Zr4CoAg3 [P4/mmm]
functional: MACE-MPA-0 (machine-learned potential)
volume per atom: 19.1 Å³/atom

tetragonal BaAg4Sb2 [#136], (100) facet, 8.5-Å-thick slab
functional: MACE-MPA-0 (machine-learned potential)
surface energy γ: 0.48 J/m^2

BaMnCO3F2 [P63/m]
functional: DFT-HSE06
computed largest energy gap near the Fermi level: 5.449 eV
computed E_gap (HOMO-LUMO): 5.449 eV
maximum local spin moment: 4.360 μ_B

ScAlO3 perovskite [#62], Al-site Ta, 1 out of 8
functional: MACE-MPA-0 (machine-learned potential)
substitution energy: 1.57 eV

tetragonal Ti3Ni2 [#123], (110) facet, 4.2-Å-thick slab
functional: DFT-HSE06
work function: 4.02 eV

tetragonal Y5NiAu4 [#123], (110) facet, 7.5-Å-thick slab
functional: r²SCAN+rVV10
D(E) averaged from about 0.2 eV below to about 0.2 eV above EF: 0.818 states/eV per atom

tetragonal Sc3SiN [#127], (100) facet, 12.1-Å-thick slab
functional: DFT (LDA)
D(E) averaged from about 0.2 eV below to about 0.2 eV above EF: 0.972 states/eV per atom

monoclinic In2Al4PAs5 [#8], As-site Se (site 3 of 5), 1 out of 15
functional: TM
computed largest energy gap near the Fermi level: 1.358 eV
computed E_gap (HOMO-LUMO): 0.000 eV

CaPtGa [P-6m2]
functional: DFT-PBEsol
volume per atom: 20.8 Å³/atom
experiment: CaPtGa (Pnma): volume = 20.14 Å³/atom (diffraction)

orthorhombic Zn6Te5Se [#23]
functional: DFT-HSE06
remark: doubtful: it includes the strain energy of another functional's geometry
alloy formation enthalpy from the P6422 parent compounds ZnTe and ZnSe: 9.207 meV per atom

rhombohedral perovskite LaAlO3, Al-site Mo, 1 out of 8
functional: RS-DDH
remark: doubtful
computed largest energy gap near the Fermi level: 3.631 eV
experiment: undoped LaAlO3 (R-3c): band gap = 5.6 eV (single crystal, optical measurement)

monoclinic Nb2RhS6 [#12]
functional: DFT (LDA)
remark: doubtful: it includes the strain energy of another functional's geometry
ΔEf: -0.99 eV/atom